Relaxed structures from a DFT study of interstitial As in PbZrO3 (Pbam)

They can include metastable forms and reference structures, such as a clean host or a free molecule. Learned potentials proposed many of the starting structures, and made any amorphous part.

A periodic cell (AsO48Pb16Zr16, charge +3), relaxed in r2SCAN with forces of up to 0.28 eV/Å left:
81
Lattice="-5.9157 0 8.2202 5.9157 0 8.2202 0 11.8259 0" pbc="T T T"
O 0.055 2.935 1.736
O -0.235 9.021 1.893
Zr -1.356 1.511 2.082
Zr 1.401 4.458 2.102
Zr -1.43 7.366 2.057
O 0.085 6.001 2.269
O -0.055 11.801 2.406
Pb 1.78 7.516 4.027
Pb -1.167 10.336 4.022
O -1.752 1.821 4.069
O 1.687 4.023 4.106
O -1.626 7.681 4.134
O 1.262 9.982 4.095
Pb -1.688 4.555 4.165
Pb 1.565 1.499 4.409
O -0.086 -0.001 5.809
O 3.1 5.816 5.77
O -2.792 5.728 5.939
Zr -1.619 1.412 6.012
O 0.099 6.003 6.01
O 2.826 0.074 6.09
Zr 1.553 4.569 6.11
Zr 1.472 10.309 6.133
Zr -1.408 7.4 6.158
Zr -4.426 10.364 6.185
O -3.006 11.807 6.186
O 0.035 2.901 6.251
O -3.22 8.665 6.308
O 2.715 8.693 6.283
O 2.983 2.953 6.518
O -0.221 9.033 6.47
O -2.978 2.927 6.576
Pb 2.158 1.055 8.231
O 4.425 1.075 8.22
O -1.131 1.49 8.216
Pb -4.331 1.693 8.233
As 0.073 2.792 8.161
Pb 4.168 4.314 8.226
Pb -2.019 4.694 8.194
O -4.262 4.869 8.219
O 1.781 4.902 8.208
O -1.834 7.089 8.22
O 4.15 7.163 8.215
Pb -4.268 7.516 8.219
Pb 1.711 7.462 8.22
Pb 4.693 10.205 8.232
Pb -1.178 10.352 8.223
O -4.773 10.516 8.217
O 1.249 10.637 8.222
O -2.97 2.942 9.872
O 2.991 2.95 9.909
O -0.204 9.015 9.952
O -3.204 8.682 10.121
O -3.011 0.009 10.248
O 2.724 8.698 10.155
Zr -4.411 10.374 10.247
O 0.059 2.864 10.334
Zr 1.51 4.527 10.297
Zr -1.41 7.4 10.279
Zr 1.469 10.303 10.313
O 2.817 0.084 10.353
Zr -1.587 1.445 10.418
O 0.069 5.972 10.432
O -2.818 5.751 10.537
O 3.081 5.8 10.629
O -0.093 11.805 10.64
Pb 1.507 1.524 11.998
Pb -1.654 4.543 12.23
O 1.724 4.059 12.333
O -1.612 7.706 12.302
O 1.247 9.953 12.342
O -1.805 1.786 12.378
Pb 1.774 7.507 12.403
Pb -1.186 10.348 12.414
O -0.049 11.809 14.016
O 0.097 6.012 14.167
Zr 1.398 4.455 14.333
Zr -1.36 1.509 14.365
Zr -1.422 7.377 14.375
O -0.247 9.037 14.556
O 0.049 2.939 14.682

A periodic cell (AsO48Pb16Zr16, charge +5), relaxed in r2SCAN with forces of up to 0.12 eV/Å left:
81
Lattice="-5.9157 0 8.2202 5.9157 0 8.2202 0 11.8259 0" pbc="T T T"
O 0.162 2.883 1.765
O -0.164 9.053 1.993
Zr -1.487 1.489 2.08
Zr 1.432 4.448 2.074
Zr -1.383 7.431 2.079
O 0.06 0.046 2.329
O 0.046 5.961 2.336
Pb -1.672 4.237 4.043
Pb 1.244 1.391 4.109
O -1.243 1.852 4.116
O 1.618 4.047 4.118
Pb 1.533 7.243 4.146
O -1.756 7.684 4.122
O 1.445 10.12 4.119
Pb -1.12 10.328 4.128
O 2.994 5.921 5.676
O 0.101 0.083 5.907
O 0.104 6.017 5.918
O -2.985 5.995 5.95
O 3.025 11.806 6.029
Zr -1.492 1.507 6.146
O -2.808 11.749 6.092
Zr 4.405 1.53 6.243
Zr 1.432 4.44 6.157
Zr -1.379 7.43 6.163
O -0.192 9.087 6.229
Zr 1.579 10.309 6.176
O -2.778 3.103 6.332
Zr 4.379 7.26 6.279
Zr -4.334 10.463 6.251
O 3.124 3.091 6.417
O 0.132 2.907 6.478
O 2.836 8.715 6.452
O -3.037 8.849 6.521
Pb -1.347 10.429 7.991
Pb 1.209 1.489 8.097
Pb -4.164 7.461 8.063
O -1.19 1.12 8.204
Pb -1.707 4.365 8.154
O 1.82 4.795 8.209
O -1.706 7.011 8.185
O -4.777 10.547 8.22
O 1.135 10.552 8.232
O 4.715 1.115 8.253
Pb -4.707 1.513 8.31
Pb 4.214 4.357 8.277
O -4.098 4.803 8.253
O 4.198 7.003 8.276
Pb 1.757 7.457 8.385
Pb 4.6 10.43 8.464
O 2.896 8.869 9.93
O -2.761 3.121 10.047
O -3.049 8.747 9.99
O 0.193 2.791 10.059
Zr -1.515 1.533 10.2
O 3.195 3.16 10.184
Zr 1.39 4.403 10.193
Zr -1.545 7.266 10.182
Zr 1.577 10.454 10.198
Zr -4.339 10.303 10.283
O -0.036 5.859 10.361
O -2.908 11.823 10.438
O 3.044 11.803 10.389
O 2.903 6.014 10.523
O -0.012 8.849 10.572
O 0.059 0.025 10.67
O -2.945 5.941 10.784
Pb 1.106 1.451 12.296
O -1.371 1.643 12.337
Pb -1.769 4.427 12.315
O 1.64 4.419 12.341
O -1.313 7.689 12.341
As 0.226 8.594 12.341
O 1.404 9.943 12.338
Pb -1.623 10.938 12.328
Pb 1.999 6.716 12.359
O 0.084 0.047 14.015
O -0.025 8.865 14.108
O 0.002 5.895 14.324
Zr 1.401 4.394 14.48
O 0.152 2.831 14.675

A periodic cell (AsO48Pb16Zr16, charge +2, atomic moments summing to 0.7 μB), relaxed in r2SCAN with forces of up to 0.34 eV/Å left:
81
Lattice="-5.9157 0 8.2202 5.9157 0 8.2202 0 11.8259 0" pbc="T T T"
O -0.201 9.008 1.805
O 0.124 2.848 1.9
Zr -1.406 1.486 2.11
Zr 1.407 4.425 2.099
Zr -1.395 7.352 2.083
O 0.11 5.997 2.296
O -0.045 11.802 2.481
Pb 1.798 7.407 3.994
O -1.789 1.768 4.096
O 1.76 4.084 4.118
O -1.587 7.752 4.138
O 1.254 9.947 4.106
Pb -1.189 10.35 4.089
Pb 1.419 1.481 4.392
Pb -1.666 4.404 4.389
O 3.014 5.852 5.817
O -0.084 11.799 5.8
O -2.931 5.891 5.881
O 2.853 0.063 6.031
O 0.123 2.81 5.965
O -0.008 5.864 6.044
Zr -1.574 1.437 6.074
Zr 1.512 10.281 6.123
O -3.085 0.083 6.163
Zr 1.512 4.471 6.162
Zr -1.387 7.385 6.164
Zr -4.417 10.352 6.194
O -2.764 3.139 6.44
O -3.146 8.743 6.351
O 2.797 8.734 6.361
O -0.17 9.004 6.439
O 3.073 2.98 6.526
Pb 2.179 1.037 8.208
O 4.684 1.115 8.231
Pb -4.59 1.511 8.238
O -1.123 1.462 8.235
Pb 4.186 4.305 8.219
Pb -1.993 4.656 8.231
O -4.335 4.766 8.23
O 1.827 4.873 8.249
O 4.16 7.084 8.241
O -1.763 7.241 8.233
Pb 1.774 7.434 8.23
Pb -4.209 7.489 8.233
Pb 4.694 10.193 8.209
Pb -1.163 10.256 8.224
O 1.231 10.599 8.221
O -4.771 10.693 8.236
As 0.124 2.782 8.326
O 3.06 2.993 9.923
O -2.827 3.067 9.973
O -0.211 9.044 10.04
O -3.191 8.705 10.131
O 2.763 8.71 10.113
O 0.122 2.865 10.182
Zr -1.379 7.376 10.299
Zr -4.433 10.345 10.277
Zr 1.509 10.295 10.318
O -3.022 11.821 10.322
O 2.861 0.041 10.388
Zr -1.625 1.412 10.4
Zr 1.595 4.556 10.362
O 0.074 5.944 10.427
O -2.887 5.871 10.564
O -0.07 11.824 10.641
O 3.059 5.883 10.701
Pb 1.498 1.446 12.128
Pb -1.732 4.483 12.228
O -1.604 1.851 12.347
O 1.678 4.006 12.345
O -1.597 7.723 12.331
Pb -1.172 10.338 12.328
Pb 1.818 7.445 12.441
O 1.28 9.983 12.354
O -0.072 11.757 14.002
O 0.041 5.934 14.161
Zr -1.384 1.475 14.339
Zr 1.389 4.434 14.367
Zr -1.419 7.345 14.385
O 0.18 2.795 14.617
O -0.154 8.954 14.675

A periodic cell (AsO48Pb16Zr16, charge -2, atomic moments summing to 0.7 μB), relaxed in r2SCAN:
81
Lattice="-5.9157 0 8.2202 5.9157 0 8.2202 0 11.8259 0" pbc="T T T"
O 0.018 2.994 1.65
O 0.492 8.312 1.996
Zr 1.364 4.468 2.064
Zr -1.462 7.483 2.064
Zr 1.342 10.334 2.054
O 0.549 0.502 2.237
O -0.177 5.766 2.324
Pb -1.723 4.473 3.96
Pb 1.605 7.425 3.995
O -1.309 1.689 4.104
O 1.639 4.083 4.093
O -1.676 7.706 4.129
O 1.617 10.066 4.093
Pb 1.244 1.454 4.263
Pb -1.53 10.226 4.783
O -2.941 5.871 5.887
O 2.943 5.897 5.857
O 0.034 11.82 5.877
O -0.008 5.877 5.951
O 2.962 0.008 6.119
O -2.932 11.821 6.083
Zr -1.522 1.515 6.204
Zr 1.4 4.427 6.2
Zr -1.454 7.283 6.19
Zr 1.477 10.326 6.173
O 0.123 2.855 6.308
O 3.129 3.115 6.334
O -0.045 8.886 6.25
O -2.929 8.898 6.443
O -2.832 3.046 6.484
O 2.91 8.829 6.473
Pb 4.48 10.439 7.572
O -1.161 1.191 8.238
O 4.621 1.184 8.219
Pb -1.845 4.367 8.209
O 1.686 4.738 8.245
O -4.188 4.794 8.231
O -1.611 7.046 8.242
Pb 1.711 7.372 8.151
O -4.64 10.544 8.229
Pb 1.329 1.372 8.32
Pb 4.279 4.324 8.327
O 4.18 7.106 8.252
Pb -4.193 7.524 8.309
O 1.357 10.648 8.257
Pb -4.686 1.51 8.388
Pb -1.513 10.29 8.494
O -2.924 8.897 9.888
O -2.895 2.992 9.979
O 3.202 3.151 10.095
O 2.386 8.344 10.122
O 0.202 2.757 10.167
O -0.211 9.078 10.219
O 2.457 0.565 10.347
Zr 4.424 1.375 10.291
Zr -1.541 1.465 10.269
Zr 1.439 4.412 10.289
Zr -1.421 7.363 10.3
As 4.423 10.337 10.283
Zr 1.596 10.358 10.298
O -2.757 11.615 10.303
O -3.048 6.005 10.55
O 0.063 5.956 10.487
O 2.975 5.854 10.701
O -0.042 11.772 10.677
Pb -1.461 10.348 12.056
Pb 1.237 1.441 12.156
Pb 1.709 7.358 12.159
O -1.466 1.796 12.318
O 1.609 4.055 12.346
O -1.693 7.722 12.331
O 1.654 10.091 12.341
Pb -1.847 4.438 12.472
O -0.069 11.747 14.141
O -0.083 5.816 14.181
Zr -1.484 1.538 14.365
Zr 1.416 4.434 14.365
Zr -1.435 7.328 14.359
Zr 1.475 10.349 14.388
O -0.028 8.845 14.546
O 0.09 2.89 14.669

A periodic cell (AsO96Pb32Zr32, charge -2, atomic moments summing to 0.7 μB), relaxed in r2SCAN:
161
Lattice="0 11.8259 -8.2202 0 -11.8259 -8.2202 -11.8314 0 -8.2202" pbc="T T T"
O -8.867 0.023 -22.429
O -11.796 -0.008 -22.238
O -10.443 -1.824 -20.568
O -10.144 4.08 -20.558
Pb -10.63 1.487 -20.545
O -5.931 -0.018 -18.883
O -8.885 0.053 -18.696
O -11.795 5.915 -18.676
Zr -10.416 -7.375 -18.501
Zr -10.219 -1.475 -18.517
Zr -7.415 1.456 -18.51
Zr -10.388 4.442 -18.489
Zr -4.482 -1.459 -18.424
O -8.943 -3.054 -18.278
O -5.948 -2.936 -18.264
O -11.658 2.846 -18.334
O -8.641 3.124 -18.29
O -11.63 -9.017 -18.231
O -5.748 2.864 -18.186
Pb -7.648 -7.426 -16.475
O -10.54 -1.229 -16.468
Pb -7.653 4.398 -16.5
Pb -10.045 7.429 -16.46
Pb -10.591 -10.313 -16.445
O -10.07 -7.101 -16.443
O -7.585 -4.829 -16.446
Pb -10.097 -4.347 -16.366
O -4.654 -1.101 -16.418
O -7.09 1.145 -16.443
O -1.152 1.133 -16.439
Pb -4.715 1.536 -16.429
O -10.046 4.79 -16.445
O -7.653 7.043 -16.434
Pb -10.572 1.49 -16.261
Pb -7.388 -1.514 -16.227
O -8.833 -2.924 -14.818
O -3.131 -3.097 -14.662
O -11.807 3.036 -14.746
O -8.808 2.961 -14.673
O -11.588 -9.061 -14.606
O -8.65 -8.691 -14.611
O -6.083 -2.781 -14.579
O -0.195 -2.785 -14.574
O -5.759 2.85 -14.636
O -2.766 3.069 -14.637
O -9.05 8.721 -14.63
Zr -7.434 -10.331 -14.382
Zr -10.419 -7.37 -14.391
Zr -4.495 -7.369 -14.407
Zr -7.34 -4.44 -14.386
O -11.317 -3.523 -14.442
Zr -10.437 -1.509 -14.397
Zr -4.366 -1.453 -14.386
Zr -7.44 1.473 -14.387
Zr -1.511 1.473 -14.389
Zr -10.393 4.446 -14.374
Zr -4.478 4.44 -14.365
Zr -7.325 7.375 -14.387
Zr -10.256 10.366 -14.387
O -8.619 -0.22 -14.322
O -5.901 -5.894 -14.2
O -2.848 -0.065 -14.236
O -11.253 0.509 -14.226
O -11.791 5.962 -14.204
O -5.827 5.982 -14.23
O -8.981 -5.78 -14.085
O -2.955 -5.892 -14.01
O -5.821 0.05 -14.001
O -2.892 5.84 -13.998
O -8.829 5.888 -14.008
Pb -4.666 -10.344 -12.473
Pb -1.792 -7.463 -12.457
Pb -10.228 -4.4 -12.47
Pb -7.24 -1.437 -12.504
Pb -4.2 7.399 -12.481
Pb -4.119 -4.475 -12.374
Pb -1.146 -1.461 -12.448
Pb -1.715 4.559 -12.425
Pb -7.076 10.384 -12.419
O -7.301 -9.946 -12.327
O -4.253 -7.721 -12.328
Pb -7.721 -7.435 -12.285
O -1.661 -4.07 -12.332
O -7.551 -4.03 -12.344
O -10.269 -1.78 -12.341
O -4.476 -1.846 -12.333
Pb -4.769 1.487 -12.277
O -7.268 1.785 -12.337
O -1.313 1.805 -12.349
O -10.233 4.046 -12.333
O -4.291 4.09 -12.339
Pb -9.992 7.387 -12.323
O -7.525 7.707 -12.334
O -4.473 10.048 -12.335
Pb -10.544 1.46 -12.224
Pb -7.657 4.472 -12.213
O -8.87 5.893 -10.668
O -8.823 -5.942 -10.572
O -2.988 -5.857 -10.619
O -0.036 -0.069 -10.602
O -11.797 -0.014 -10.583
O -5.891 0.011 -10.647
O -2.959 5.917 -10.589
O -5.991 5.814 -10.463
O -0.019 -5.952 -10.441
O -5.927 -5.937 -10.435
O -8.837 0 -10.392
O -2.935 -0.005 -10.358
Zr -1.519 -10.312 -10.256
Zr -4.476 -7.382 -10.287
Zr -7.357 -4.452 -10.325
Zr -1.414 -4.479 -10.295
Zr -10.23 -1.477 -10.275
Zr -4.441 -1.481 -10.334
Zr -1.512 1.56 -10.312
Zr -4.478 4.436 -10.279
Zr -7.296 7.395 -10.259
Zr -7.396 1.473 -10.24
O -5.76 2.842 -10.152
Zr -1.435 7.293 -10.249
O -0.066 -2.921 -10.13
O -8.665 3.106 -10.06
O -0.132 8.973 -10.06
O -2.755 -8.722 -10.036
O -3.031 -2.985 -9.97
O -6.028 -2.866 -9.965
O -2.825 3.051 -9.983
O -3.024 8.845 -10.003
O -8.983 -3.061 -9.94
Pb -1.365 -1.379 -8.882
Pb -4.238 -4.43 -8.287
Pb -1.735 -7.358 -8.163
O -4.111 -7.04 -8.211
O -1.72 -4.741 -8.199
Pb -7.084 -1.538 -8.188
O -10.62 -1.155 -8.208
O -4.685 -1.117 -8.188
O -7.082 1.18 -8.198
O -1.226 1.221 -8.236
O -4.194 4.763 -8.207
O -1.732 7.063 -8.2
Pb -4.14 7.47 -8.249
Pb -4.553 1.446 -8.135
Pb -1.669 4.287 -8.144
Pb -1.206 10.312 -8.146
O -6.139 -2.765 -6.356
O -3.499 -3.454 -6.314
O -5.679 2.785 -6.316
O -2.702 3.171 -6.341
Zr -1.439 -4.342 -6.163
As -1.475 -1.475 -6.161
Zr -1.47 1.379 -6.166
Zr -1.404 7.38 -6.152
Zr -4.294 -1.445 -6.15
O -3.447 0.565 -6.104
O -0.154 -6.105 -5.934
O -5.989 -0.045 -5.75
O -1.615 -4.136 -4.088
O -1.272 1.757 -4.122
Pb -1.469 -1.572 -3.445
O -2.926 0.005 -2.191

A periodic cell (AsO48Pb16Zr16, charge +5), relaxed in HSE06 with forces of up to 0.11 eV/Å left:
81
Lattice="-5.9157 0 8.2202 5.9157 0 8.2202 0 11.8259 0" pbc="T T T"
O -0.178 3.212 1.872
O -0.179 9.018 1.868
O -0.221 5.708 1.991
O 0.162 0.177 2.318
Pb 1.827 7.619 4.032
O -1.318 1.699 4.122
O 1.664 4.168 4.093
O -1.724 7.665 4.08
O 1.342 10.039 4.101
Pb 1.148 1.438 4.24
Pb -1.135 10.287 4.295
Pb -1.823 4.32 4.583
O 0.075 0.024 5.848
O 3.085 5.762 6
O -2.93 5.86 5.959
O -0.061 5.892 6.031
Zr 4.375 1.402 6.135
Zr 1.33 4.448 6.14
Zr -4.386 10.372 6.134
O -2.831 11.685 6.109
O 3.004 11.776 6.052
Zr -1.543 1.395 6.167
Zr -1.431 7.397 6.153
O -0.258 9.067 6.238
Zr 1.558 10.357 6.187
O 0.132 2.829 6.313
O 3.102 3.044 6.307
O -2.81 3.06 6.297
O 2.688 8.639 6.266
O -3.22 8.667 6.301
Pb 4.269 4.568 7.326
Pb -4.789 1.362 8.034
Pb 1.749 7.348 8.146
O 4.735 1.119 8.23
O -1.149 1.156 8.222
Pb 1.192 1.584 8.177
Pb -1.777 4.461 8.162
O -4.113 4.698 8.218
O 1.67 4.667 8.192
O -1.747 7.178 8.211
O 4.107 7.234 8.202
Pb -4.126 7.454 8.216
Pb -1.22 10.326 8.203
Pb 4.726 10.331 8.183
O 1.18 10.549 8.215
O -4.737 10.668 8.217
As 4.473 4.432 9.859
O 0.225 2.796 10.093
O -2.79 3.061 10.134
O 3.259 3.151 10.116
O 2.655 8.585 10.142
O -3.184 8.714 10.14
Zr 1.335 4.453 10.25
Zr 4.428 7.556 10.24
O -0.275 9.094 10.181
Zr 1.527 10.343 10.249
Zr 4.406 1.296 10.315
Zr -1.521 1.427 10.256
Zr -4.299 4.448 10.27
Zr -1.406 7.391 10.258
Zr -4.364 10.396 10.268
O 3.242 5.606 10.379
O 0.037 5.958 10.358
O -2.8 11.696 10.402
O 2.969 11.778 10.37
O -2.959 5.921 10.509
O 0.067 0.018 10.625
Pb -1.217 10.317 12.088
Pb 1.149 1.471 12.222
Pb -1.813 4.326 12.209
O -1.272 1.779 12.326
O 1.609 4.213 12.336
O -1.689 7.694 12.324
O 1.358 10.013 12.33
Pb 1.794 7.598 12.421
O 0.212 0.242 14.202
Zr 1.397 4.481 14.377
Zr -1.441 7.533 14.362
O -0.107 5.896 14.464
O -0.203 9.081 14.573
O -0.076 3.082 14.72

A periodic cell (AsO48Pb16Zr16, charge +4, net moment 1 μB), relaxed in HSE06:
81
Lattice="-5.9157 0 8.2202 5.9157 0 8.2202 0 11.8259 0" pbc="T T T"
O -0.282 9.145 1.915
O 0.258 2.79 2.007
Zr 1.454 4.611 2.118
Zr -1.42 7.394 2.057
O 0.03 5.976 2.171
O 0.241 0.271 2.286
Pb -1.813 4.401 4.043
O -1.437 1.739 4.12
O -1.603 7.739 4.129
O 1.263 10.019 4.112
O 1.664 4.243 4.154
Pb -1.147 10.201 4.225
Pb 1.849 7.462 4.275
Pb 1.289 1.59 4.657
O 0.051 0.051 5.91
O 3.057 5.87 5.898
O 2.882 0.042 6.025
O -2.755 5.72 5.993
Zr -1.529 1.433 6.13
O 0.12 6.055 6.128
O -2.95 11.754 6.136
Zr 4.333 1.458 6.179
Zr 1.419 4.531 6.191
Zr -1.423 7.378 6.155
Zr -4.378 10.223 6.15
Zr 1.531 10.334 6.185
O 0.177 2.845 6.317
O 3.062 3.051 6.321
O 2.714 8.679 6.278
O -0.269 9.096 6.329
O -2.914 2.937 6.434
O -3.173 8.642 6.361
Pb -4.546 1.377 7.298
Pb -1.84 4.538 8.027
O -1.169 1.2 8.235
O 4.641 1.261 8.221
Pb 1.175 1.485 8.227
Pb 4.141 4.314 8.198
O -4.145 4.748 8.247
O 1.805 4.753 8.241
O -1.766 7.1 8.235
O 4.155 7.188 8.238
Pb -4.138 7.4 8.194
Pb 1.762 7.405 8.237
Pb -1.189 10.29 8.232
Pb 4.75 10.376 8.169
O -4.728 10.516 8.217
O 1.192 10.593 8.228
As -4.442 1.473 9.914
O 0.167 2.856 10.144
O 3.164 3.112 10.086
O -3.136 8.706 10.118
O -0.222 9.029 10.128
O -3.134 2.722 10.181
O 2.701 8.662 10.174
O -3.161 0.176 10.334
Zr -1.383 1.465 10.293
Zr 4.287 1.456 10.29
Zr 1.441 4.497 10.281
Zr -1.396 7.348 10.286
Zr -4.421 10.194 10.273
Zr 1.543 10.332 10.269
O 0.153 6.041 10.415
O 2.961 11.793 10.384
O -2.797 5.754 10.557
O 3.034 5.898 10.621
O 0.001 11.824 10.566
Pb 1.139 1.541 12.197
Pb 1.781 7.426 12.152
O -1.312 1.758 12.331
O 1.694 4.155 12.333
O -1.615 7.7 12.342
O 1.277 10.005 12.331
Pb -1.116 10.171 12.316
Pb -1.808 4.45 12.475
O 0.064 0.067 14.157
O 0.097 6.021 14.286
Zr 1.412 4.518 14.361
Zr -1.393 7.379 14.423
O 0.08 2.95 14.5
O -0.256 9.084 14.53

A periodic cell (AsO48Pb16Zr16, charge +3), relaxed in HSE06 with forces of up to 0.20 eV/Å left:
81
Lattice="-5.9157 0 8.2202 5.9157 0 8.2202 0 11.8259 0" pbc="T T T"
O 0.237 2.791 1.844
O -0.2 9.123 1.893
Zr -1.355 7.552 2.035
Zr -1.432 1.293 2.085
Zr 1.425 4.519 2.068
O 0.159 6.155 2.127
O 0.081 0.003 2.414
Pb 1.789 7.564 3.993
O -1.263 1.739 4.108
O 1.641 4.223 4.109
O -1.659 7.713 4.094
O 1.361 9.991 4.118
Pb 1.156 1.578 4.153
Pb -1.089 10.325 4.202
Pb -1.437 4.35 4.872
O 0.097 0.057 5.861
O -2.887 5.868 5.918
O -0.046 5.88 6.02
O -2.854 11.739 6.013
Zr 4.41 1.429 6.15
O 3.097 5.815 6.063
O 3.052 11.777 6.053
Zr -1.524 1.382 6.164
O 0.101 2.929 6.231
Zr 1.482 4.481 6.24
Zr -1.414 7.448 6.183
Zr -4.358 10.401 6.168
Zr 1.585 10.387 6.167
O 3.117 3.035 6.327
O -2.768 3.076 6.274
O -3.181 8.684 6.253
O -0.193 9.055 6.32
O 2.763 8.712 6.357
Pb 4.436 4.566 7.504
O 4.782 1.11 8.227
O -1.152 1.181 8.213
Pb 1.174 1.58 8.197
Pb -4.731 1.683 8.215
O 1.626 4.617 8.246
O -4.16 4.679 8.229
O -1.77 7.22 8.212
O 4.198 7.257 8.229
Pb -4.175 7.421 8.216
Pb 1.848 7.437 8.202
Pb -1.145 10.323 8.223
Pb 4.766 10.354 8.156
O -4.684 10.599 8.215
O 1.206 10.631 8.219
Pb -1.831 4.503 8.399
O 0.172 2.796 10.057
O -2.757 3.097 10.144
O 2.708 8.654 10.12
O -0.228 9.08 10.106
O 3.134 3.064 10.182
O -3.231 8.656 10.166
Zr -1.53 1.452 10.283
As 4.248 4.407 10.294
Zr 1.244 4.467 10.279
O -0.04 5.953 10.337
Zr -1.424 7.443 10.269
Zr -4.336 10.402 10.262
Zr 1.555 10.365 10.261
O 3.093 5.722 10.427
O -2.858 11.765 10.409
O 3 11.791 10.374
O -2.864 5.835 10.463
O 0.068 0.031 10.633
Pb -1.857 4.399 12.182
Pb 1.165 1.504 12.259
O -1.267 1.803 12.331
O 1.431 4.177 12.313
O -1.672 7.672 12.326
O 1.368 9.995 12.319
Pb -1.102 10.399 12.264
Pb 1.861 7.619 12.396
O 0.1 0.071 14.028
Zr 1.469 4.492 14.293
O -0.03 5.913 14.447
Zr -1.423 7.507 14.354
O -0.166 9.058 14.531
O 0.076 2.983 14.736

A periodic cell (AsO48Pb16Zr16, charge +2, net moment 1 μB), relaxed in HSE06 with forces of up to 0.10 eV/Å left:
81
Lattice="-5.9157 0 8.2202 5.9157 0 8.2202 0 11.8259 0" pbc="T T T"
O 0.217 2.802 1.809
O -0.203 9.12 1.876
Zr -1.363 7.543 2.036
Zr -1.449 1.324 2.083
Zr 1.412 4.509 2.07
O 0.164 6.16 2.153
O 0.078 0.021 2.424
Pb 1.8 7.519 4.024
O -1.247 1.775 4.124
O 1.576 4.199 4.11
O -1.638 7.714 4.102
O 1.353 9.992 4.116
Pb 1.164 1.536 4.163
Pb -1.09 10.327 4.19
Pb -1.404 4.335 4.864
O 0.094 0.055 5.848
O -2.902 5.891 5.904
O 3.074 5.84 5.957
O -2.851 11.731 6.01
O 3.06 11.758 6.035
Zr 4.402 1.435 6.145
O 0.042 5.969 6.073
Zr -1.532 1.391 6.18
Zr 1.492 4.484 6.232
Zr -1.398 7.44 6.189
Zr -4.359 10.391 6.164
Zr 1.583 10.378 6.168
O 0.14 2.893 6.347
O -2.819 3.03 6.315
O 3.076 2.992 6.297
O -3.191 8.681 6.268
O -0.206 9.072 6.333
O 2.757 8.706 6.359
Pb 4.441 4.561 7.524
O -1.166 1.149 8.22
O 4.764 1.121 8.224
Pb 1.184 1.61 8.182
Pb -4.727 1.659 8.202
O -4.169 4.71 8.227
O 1.707 4.666 8.241
O -1.783 7.193 8.216
O 4.198 7.207 8.216
Pb -4.178 7.419 8.198
Pb 1.837 7.424 8.206
Pb -1.145 10.329 8.233
Pb 4.755 10.36 8.167
O -4.694 10.61 8.216
O 1.209 10.624 8.219
Pb -1.832 4.476 8.381
O 0.144 2.833 10.011
O -2.778 3.092 10.127
O -3.215 8.673 10.143
O 2.732 8.676 10.102
O -0.211 9.065 10.093
O 3.095 3.045 10.181
Zr -1.53 1.453 10.281
As 4.246 4.428 10.308
Zr 1.262 4.474 10.273
O -0.048 5.945 10.331
Zr -1.427 7.449 10.265
Zr -4.341 10.394 10.267
Zr 1.561 10.367 10.268
O -2.871 11.773 10.416
O 3.019 11.78 10.401
O -2.88 5.844 10.518
O 3.048 5.773 10.485
O 0.065 0.036 10.627
Pb -1.846 4.423 12.194
Pb 1.159 1.511 12.284
O -1.263 1.802 12.322
O 1.412 4.168 12.306
O -1.651 7.701 12.318
O 1.359 9.996 12.319
Pb -1.099 10.393 12.284
Pb 1.876 7.558 12.416
O 0.097 0.065 14.022
Zr 1.47 4.488 14.293
Zr -1.41 7.491 14.345
O 0.044 5.986 14.362
O -0.186 9.076 14.541
O 0.124 2.924 14.684

A periodic cell (AsO48Pb16Zr16, charge +1), relaxed in HSE06 with forces of up to 0.24 eV/Å left:
81
Lattice="-5.9157 0 8.2202 5.9157 0 8.2202 0 11.8259 0" pbc="T T T"
O 0.181 2.798 1.776
O -0.218 9.093 1.88
Zr -1.481 1.331 2.096
Zr 1.41 4.468 2.102
O 0.144 6.127 2.149
Zr -1.382 7.506 2.056
O 0.049 0.021 2.444
O 1.343 4.159 4.14
Pb 1.774 7.361 4.142
O -1.609 7.687 4.123
O 1.323 10.004 4.133
Pb 1.171 1.462 4.158
O -1.238 1.818 4.155
Pb -1.111 10.276 4.212
Pb -1.298 4.288 4.759
O 3.018 5.853 5.8
O 0.084 0.044 5.86
O -2.922 5.892 5.894
O -2.864 11.724 6.024
O 3.057 11.723 6.041
O 0.129 6.057 6.136
Zr -1.533 1.383 6.214
Zr 4.38 1.434 6.16
Zr 1.486 4.439 6.24
Zr -1.393 7.397 6.212
Zr -4.365 10.371 6.179
Zr 1.569 10.351 6.182
O 3.026 2.954 6.297
O -3.202 8.673 6.294
O -0.245 9.075 6.35
O -2.859 2.988 6.394
O 2.737 8.675 6.376
O 0.147 2.845 6.502
Pb 4.443 4.571 7.583
O -1.209 1.109 8.246
O 4.72 1.109 8.237
Pb -4.739 1.622 8.208
Pb 1.186 1.578 8.222
O -4.193 4.733 8.24
O 1.744 4.714 8.244
O -1.798 7.119 8.236
O 4.191 7.128 8.208
Pb -4.182 7.388 8.208
Pb 1.812 7.403 8.227
Pb 4.737 10.359 8.197
O -4.718 10.605 8.229
O 1.198 10.591 8.234
Pb -1.832 4.376 8.315
Pb -1.156 10.313 8.261
O 0.1 2.845 9.982
O -2.801 3.09 10.139
O -3.185 8.693 10.092
O 2.77 8.696 10.082
O -0.197 9.008 10.086
O 3.033 2.99 10.201
Zr -1.546 1.432 10.304
Zr 1.282 4.447 10.274
As 4.217 4.418 10.297
Zr -1.461 7.436 10.283
Zr 1.555 10.336 10.294
Zr -4.356 10.355 10.295
O -0.116 5.87 10.405
O -2.921 11.784 10.447
O 3.015 11.756 10.431
O 2.991 5.807 10.541
O 0.045 0.018 10.628
O -2.938 5.851 10.664
Pb -1.688 4.505 12.198
Pb 1.149 1.487 12.329
O -1.262 1.794 12.336
O 1.353 4.134 12.324
O -1.638 7.723 12.33
O 1.33 9.995 12.337
Pb -1.11 10.366 12.341
Pb 1.864 7.442 12.479
O 0.073 0.039 14.035
Zr 1.482 4.457 14.311
O 0.098 6.039 14.261
Zr -1.406 7.465 14.351
O -0.221 9.078 14.555
O 0.134 2.865 14.677
